DFT results

Compound, Symmetry, Case, Theory, Remark, Result, measured
tetragonal WMoO6, P4/nmm, +0.5% biaxial strain parallel to (001), r²SCAN, -, strain normal to the (001) plane -0.530 %, -
BiS2, Pa-3, -, PBE+D3(BJ), -, volume 24.9 Å³/atom, -
SrCu2O2, I41/amd, -2% biaxial strain in the (110) plane, r²SCAN, -, lattice constant a 5.483 Å; lattice constant c 9.646 Å; density 5.657 g/cm³; mean distance to the nearest neighbour 1.945 Å; shortest distance from O to its first shell of neighbours 1.830 Å; longest distance from O to its first shell of neighbours 1.830 Å, "unstrained SrCu2O2 (I41/amd): a = 5.48, c = 9.82 Å, density = 5.54 g/cm³ (single crystal, X-ray density, X-ray diffraction)"
monoclinic ZnMnTe2, Cm, -, PBE, -, volume 30.7 Å³/atom, -
HCdOCl, P63mc, -, PBE, -, calculated band gap 2.47 eV, -
tetragonal Ba2ZrSnO6, P4/mmm, -, MS2, doubtful, hole mass (harmonic mean over directions) 1.335 m_e, -
InGaSSe, -, sheet, PBE, -, ionization energy 5.91 eV, -
tetragonal PbTiO3, P4mm, "(110) biaxial strain, ε_∥ = +1.6%, ε_⊥ = 0", PBE+U, -, "hole mass (harmonic mean over directions) 0.613 m_e; energy relative to the unstrained cell 3.165 meV/atom; mean in-plane stress, positive in tension 2.681 GPa", -
trigonal TiCoNi2Al2, P3m1, -, PBEsol, -, volume 12.1 Å³/atom, -
Heusler MnNi2Al, -, -, LDA, -, density of states within about 0.2 eV of the Fermi level 0.687 states/eV per atom; mean Fermi velocity 4.089 10⁵ m/s; spin polarisation near the Fermi level -32.42 %; largest spin moment on one atom 3.075 μB, -
AuInSn, Amm2, -, r²SCAN, -, density of states within about 0.4 eV of the Fermi level 0.354 states/eV per atom, -
BaMnGe3O9, P-6c2, -, PBE+U, -, energy of formation -2.27 eV/atom, -
TaNbC2, P4/mmm, -, PBEsol, doubtful, density of states within about 0.2 eV of the Fermi level 0.341 states/eV per atom, -
VNbMo2O10, P4mm, +2.4% shear strain between [001] and [100], CHGNet 0.3.0 (machine-learned potential), doubtful: it relaxed to a cell whose proportions differ from the given one's by over 8%, energy relative to the unstrained cell 0.571 meV/atom; shear stress 0.535 GPa, -
rhombohedral Ga3AlN4, R-3m, +0.75% biaxial strain parallel to (0001), PET-OMat-S (machine-learned potential), -, "energy relative to the unstrained cell 1.794 meV/atom; mean in-plane stress, positive in tension 4.016 GPa", -
orthorhombic WTeO6, Pmmn, -, rev-vdW-DF2, -, volume 12.2 Å³/atom, -
rock-salt SiC, Fm-3m, uniaxial strain ε = +1.2% along [111], GFN1-xTB (tight binding), -, "energy relative to the unstrained cell 2.217 meV/atom; uniaxial stress, positive in tension 6.367 GPa", -
orthorhombic MgZnCl4, Cmmm, -, RPBE, without LO-TO splitting, top optical phonon 332 cm-1, -
monoclinic Ga5AlP5As, Cm, +0.5% biaxial strain parallel to (001), LDA, -, calculated smallest direct gap 0.929 eV, -
tetragonal InVO4, I41/a, fixed YVO4 cell, PBE+U, -, calculated smallest direct gap 1.952 eV, -
rhombohedral ScAl3O6, R3, -1.5% biaxial strain parallel to (0001), PBEsol, -, volume 9.1 Å³/atom, -
monoclinic SnHgSeTe, Pm, -, rVV10, -, volume 29.4 Å³/atom, -
NbWSe4, P-3m1, -, rSCAN, -, density of states within about 0.4 eV of the Fermi level 0.366 states/eV per atom, -
monoclinic Pb2P2S7, C2, uniaxial strain ε = +1% along [001], PBEsol, -, "hole mass (harmonic mean over directions) 1.272 m_e; energy relative to the unstrained cell 0.173 meV/atom; uniaxial stress, positive in tension 0.251 GPa", -
monoclinic MgHg2CoO4, Cm, -, HSEsol, -, calculated band gap 0.00 eV, -
C15 CaAl2, Fd-3m, -, PBEsol, -, lowest optical phonon at the zone centre (negative if imaginary) 183.5 cm⁻¹, -
Hf2ZrSe5Te, Cm, -3% biaxial strain in the (100) plane, PBE+D3(BJ), doubtful, density of states within about 0.2 eV of the Fermi level 0.166 states/eV per atom, -
orthorhombic MnFeNi2, Pmmm, -, PBE, -, lattice constant a 2.628 Å; lattice constant b 3.425 Å; lattice constant c 5.267 Å; density 7.994 g/cm³; mean distance to the nearest neighbour 2.522 Å, -
B31 NiSi, -, -, PBEsol, -, volume 11.8 Å³/atom, volume = 12.15 Å³/atom (diffraction)
monoclinic ScB7N8, Cm, +3% axial strain along [010] at fixed cross-section, GFN1-xTB (tight binding), -, "energy relative to the unstrained cell 17.37 meV/atom; uniaxial stress, positive in tension 19.78 GPa", -
delafossite AgScO2, -, -, PBEsol, -, calculated band gap 2.19 eV, "optical gap = 3.8 eV (powder, diffuse reflectance)"
cubic K2SnBr6, Fm-3m, -0.75% biaxial strain in the (001) plane, PBEsol, -, "energy relative to the unstrained cell 0.288 meV/atom; mean in-plane stress, positive in tension -0.152 GPa", -